First-principles data

With DFT-PBEsol, we obtain for face-centered cubic Pt (uniaxially strained by +1% along [111]) a phonon-limited resistivity at 300 K of 7.9 μΩ cm. In the lab, unstrained Pt (Fm-3m) shows a resistivity of 10.5 μΩ cm (polycrystal, 293 K, handbook value).
Calculations on CdHfZn (I4mm) with DFT-PBEsol yield a phonon-limited resistivity at 300 K of 15.7 μΩ cm.